DFT results

Ca3 Ga1 N1 (Pm3̄m) was studied in GGA-PBEsol, where its bulk modulus equals 54 GPa.
Within HSE, L12 Pt3Ni (Pm-3m) (+6.75% shear strain between [110] and [001]) (remark: doubtful: the cells may be in different spin or electronic states, so their differences needn't come from the stated change) is found to have an energy difference ΔE with respect to the unstrained lattice of -103.9 meV atom⁻¹.
Ba2HgO2Cl2 (C2/m) (on the lattice of Sr2HgO2Cl2) was studied in GW (G0W0@PBE), where its calculated minimum direct band gap equals 5.619 eV.
Within HSEsol, Ba1 Cd1 In3 (I4mm) is found to have a DOS within ~0.2 eV of EF of 0.277 states/eV per atom.
Al1 B3 N4 (P4̄3m) (-1% uniaxial deformation along [110]) was studied in HSE, where its calculated minimum direct band gap equals 4.871 eV.
Within r²SCAN, Au2 In2 Sb1 (P3̄m1) is found to have a frequency of the lowest Γ-point optical mode (negative values denote imaginary frequencies) of 47.86 cm⁻¹.
Within HSE, Cl4 Cu1 Sc1 (I4̄) is found to have a conduction-band effective mass of 2.21 m₀.
Within GGA-PBEsol, ZrGe (zirconium monogermanide) (Fm3̄m) is found to have a bulk modulus of 120 GPa.
Within GGA-PBEsol, rock-salt sodium fluoride (Fm3̄m) (ε_biax = +3% in the (111) plane) (remark: doubtful; without LO-TO splitting) is found to have a highest phonon wavenumber at q = 0 (without LO–TO splitting) of 231 cm⁻¹. Measurements on unstrained NaF (Fm-3m) find a highest zone-centre phonon of 250.5 cm⁻¹.
Pt6SiGe3 (C2/m) (+1.6% uniaxial strain along [100], other dimensions held) was studied in GGA-PBEsol, where its DOS within ~0.2 eV of EF equals 0.380 states/eV per atom, its energy difference ΔE with respect to the unstrained lattice equals 3.423 meV atom⁻¹ and its uniaxial tensile stress (negative in compression) equals 4.241 GPa.
Bi2 Ni1 (C2/m) was studied in PET-OMat-S (machine-learned potential), where its cell volume per atom equals 24 Å^3/atom.
As1 Ga3 In1 N3 (Cm) was studied in HISS, where its cell volume per atom equals 15 Å^3/atom.
Within HSE, V3 Zn1 (P4/mmm) (remark: without LO-TO splitting) is found to have a highest phonon wavenumber at q = 0 (without LO–TO splitting) of 301 cm⁻¹.
Li2PtS2 (Cmc21) was studied in GGA-PBEsol, where its bulk modulus equals 49 GPa.
Within r2SCAN+D3(BJ), Zn6Te5S (Cm) (+2% biaxial strain in the (001) plane) (remark: without LO-TO splitting) is found to have a highest phonon wavenumber at q = 0 (without LO–TO splitting) of 264 cm⁻¹.
MoTeS4 (P2/m) was studied in HSE (remark: doubtful: it includes the strain energy of another functional's geometry), where its heat of formation equals -0.2 eV atom⁻¹.